DFT results

[vdW-DF-cx] B2 PdCu: E_form = -0.1 eV/atom [experimental value: formation enthalpy = -25.3 kJ/mol]
[vdW-DF3-opt2] Ti4BN3 [R-3m]: E_form = -1.6 eV/atom
[MACE-MPA-0 (machine-learned potential)] MgSnGe2O6 [No. 146] (remark: doubtful: it includes the strain energy of another functional's geometry): E_form = -1.9 eV/atom
[DFT (r2SCAN)] lanthanum rhodium bismuth oxide (LaRhBiO6) [No. 149]: E_form = -1.7 eV/atom
[DFT-LDA] BaPAs [No. 11] (remark: doubtful: it includes the strain energy of another functional's geometry): E_form = -0.8 eV/atom
[SevenNet-0 (machine-learned potential)] lutetium scandium nitride (LuSc3N4) [No. 187]: E_form = -1.8 eV/atom
[vdW-DF3-opt1] TiZrSn2Bi2 [P4mm] (remark: doubtful: it includes the strain energy of another functional's geometry): E_form = -0.3 eV/atom
[DFT (r2SCAN)] Ba2NiZnAs2 [P-6m2]: E_form = -0.9 eV/atom
[MS-B86bl] Hf3ZrIn2C2 [P3m1] (remark: doubtful: it includes the strain energy of another functional's geometry): E_form = -0.8 eV/atom
[PET-MAD-S 1.6 (machine-learned potential)] In3PBi2 [No. 156]: E_form = -0.1 eV/atom
[SevenNet-0 (machine-learned potential)] lanthanum nitride (La4N3) [No. 139]: E_form = -1.2 eV/atom
[SOGGA11] nickel gallium phosphide (NiGaP) [No. 216]: E_form = -0.3 eV/atom
[DFT-LDA] potassium lithium platinum fluoride (KLiPtF6) [No. 149] (remark: doubtful: it includes the strain energy of another functional's geometry): E_form = -2.3 eV/atom
[r²SCAN+D4] K2TlAsCl6 [No. 146]: E_form = -1.5 eV/atom
[hybrid DFT (HSE06)] Pd3PtAl8 [Pm-3m] (remark: doubtful: it includes the strain energy of another functional's geometry): E_form = -0.8 eV/atom
[BEEF-vdW] hafnium tin platinum selenide (HfSnPtSe6) [No. 149]: E_form = -0.6 eV/atom
[DFT (PBEsol)] ordered HgS0.8Te0.2 [No. 82]: E_form = -0.2 eV/atom
[AM05] Ga2Al5P7 [R3m] (remark: doubtful: it includes the strain energy of another functional's geometry): E_form = -0.5 eV/atom
[DFT-LDA] titanium molybdenum nitride (TiMoN) [No. 123]: E_form = -1.2 eV/atom
[DFT (r2SCAN)] CsRb2AgF4 [Imm2]: E_form = -2.4 eV/atom
[rVV10] ordered Hf0.2Ti0.8S0.8Se1.2 [No. 156]: E_form = -1.2 eV/atom
[DFT (r2SCAN)] Cs6Te2SeS [P3]: E_form = -1.2 eV/atom
[DFT (PBEsol)] ordered K0.5Cs0.5LiS [No. 99]: E_form = -1.2 eV/atom
[DFT (PBEsol)] Ga2AlB2N5 [No. 160]: E_form = -0.7 eV/atom
[DFT (PBEsol)] ordered Ba0.25Sr0.5Ca0.25Se [No. 65]: E_form = -2.0 eV/atom
[hybrid DFT (HSE06)] NbV2Pd3 intermetallic [No. 123] (remark: doubtful: it includes the strain energy of another functional's geometry): E_form = -0.3 eV/atom
[AM05] ordered Mg0.25Zn0.75S [No. 115] (remark: doubtful: it includes the strain energy of another functional's geometry): E_form = -0.9 eV/atom
[r²SCAN+SOC] Zr3ScAg4 [I4mm]: E_form = -0.2 eV/atom
[MS1] ordered In0.5Al0.5P0.25As0.75 [No. 25]: E_form = -0.4 eV/atom
[hybrid DFT (HSE06)] Zr4TaAl [Amm2]: E_form = -0.1 eV/atom
[PBEsol+D3(BJ)] Hg2Zn4SeTe5 [No. 156] (remark: doubtful: it includes the strain energy of another functional's geometry): E_form = -0.2 eV/atom
[DFT-LDA] Ga3PAsSb [No. 8] (remark: doubtful: it includes the strain energy of another functional's geometry): E_form = -0.3 eV/atom